DFT results

Crystal & Space group & System & Functional & Remark & Result & measured \\
\hline
anatase HfO2 & I41/amd & - & PBE & without LO-TO splitting & highest Γ-point phonon frequency 639 cm-1 & HfO2 (monoclinic, P21/c): highest zone-centre phonon 774 cm⁻¹ (highest Raman-active mode, Raman spectroscopy) \\
Sr$_3$MgPtO$_6$ & R$\bar{3}$c & uniaxial strain ε = +1.6% along [1$\bar{1}$00] & LDA & - & mean strain normal to the load axis -0.394 % & - \\
B1 hafnium(IV) carbide & - & - & LDA & - & K$_0$ 268 GPa & bulk modulus 241 GPa (298 K) \\
κ-carbide Fe$_3$AlC & - & - & r2SCAN & doubtful & lowest optical phonon frequency at Γ (imaginary shown as negative) 198.9 cm-1 & - \\
LaHgAl$_3$ & I4mm & - & rev-vdW-DF2 & - & computed VBM–CBM gap 0.00 eV & - \\
indium telluride chloride & P6$_3$mc & - & GW (G0W0@PBEsol) & - & computed VBM–CBM gap 1.23 eV & - \\
TaVS$_5$ & P2/m & at 2 gigapascals & PBE & - & DOS within ~0.4 eV of E$_F$ 0.467 states/eV per atom & - \\
VWN$_2$ & P$\bar{3}$m1 & - & LDA & without LO-TO splitting & highest Γ-point phonon frequency 657 cm-1 & - \\
Al$_3$PAs$_2$ & Imm2 & - & GFN1-xTB (tight binding) & - & polycrystalline shear modulus in the Voigt-Reuss-Hill approximation 31.81 GPa; Hill Young's modulus E$_H$ 82.60 GPa; ν$_{VRH}$ 0.298; theoretical Vickers hardness (H$_v$, empirical model) 4.803 GPa; longitudinal wave velocity of the polycrystalline aggregate 5.733 km s⁻¹; polycrystalline shear wave velocity 3.073 km s⁻¹ & - \\
rutile germanium(IV) oxide & P4$_2$/mnm & - & r2SCAN & doubtful: it includes the strain energy of another functional's geometry & E$_{form}$ -1.82 eV atom⁻¹ & formation enthalpy -580.1 kJ/mol (298.15 K) \\
Pb$_2$ZrSnO$_6$ & Amm2 & biaxial ε$_∥$ = -3%, (100) plane & r2SCAN & - & electron effective mass 0.34 m₀ & - \\
trimagnesium diantimonide & P$\bar{3}$m1 & - & HSEsol & - & computed VBM–CBM gap 0.60 eV & band gap 0.82 eV (α, 298 K) \\
NbW$_2$MoS$_5$Te$_3$ & Pm & - & r2SCAN+D3(BJ) & - & shortest Nb–neighbor distance in the first coordination shell 2.402 Å; longest Nb bond length in the first coordination shell 2.402 Å & - \\
ordered Ta$_{0.25}$Nb$_{0.75}$As$_{0.25}$P$_{0.75}$ & Cm & biaxial ε$_∥$ = +2%, (001) plane & vdW-DF & doubtful & DOS within ~0.2 eV of E$_F$ 0.156 states/eV per atom & - \\
zinc-blende aluminum monophosphide & - & - & PBE+D3(BJ) & without LO-TO splitting & highest Γ-point phonon frequency 445 cm-1 & zone-centre TO phonon 54.62 meV, or 440.5 cm⁻¹ (zincblende, 300 K) \\
SrWO2Se & P4/mmm & - & PET-OMat-S (machine-learned potential) & - & K$_0$ 103 GPa & - \\
Ti$_3$Hg & Pm$\bar{3}$m & - & LDA & - & mean atomic volume 16.5 A^3/atom & volume 18.07 Å³/atom (diffraction) \\
Co$_4$TaZrSi$_4$ & C2/m & - & PBEsol & - & E$_{form}$ -0.73 eV atom⁻¹ & - \\
Mg6Sb3As & R-3m & - & SevenNet-l3i5 (machine-learned potential) & - & mean atomic volume 28.5 A^3/atom & - \\
BiSc$_2$Ga$_3$N$_6$ & P3m1 & - & PBE & doubtful: it includes the strain energy of another functional's geometry & E$_{form}$ -0.56 eV atom⁻¹ & - \\
LaScAl$_2$O$_6$ & P4/mmm & at 5 gigapascals & PBE & - & computed direct band gap 2.505 eV & - \\
AuCu$_2$Co & F$\bar{4}$3m & - & SevenNet-l3i5 (machine-learned potential) & - & elastic modulus C$_{11}$ 155.2 GPa; elastic modulus C$_{12}$ 182.3 GPa; elastic modulus C$_{44}$ 67.71 GPa & - \\
B2 TiRu & Pm$\bar{3}$m & - & PBEsol & without LO-TO splitting & highest Γ-point phonon frequency 230 cm-1 & - \\
cubic CuRh$_2$O$_4$ & - & uniaxial strain ε = +1.5% along [110] & AM05 & - & net magnetic moment μ 0.08 μ_B/atom & - \\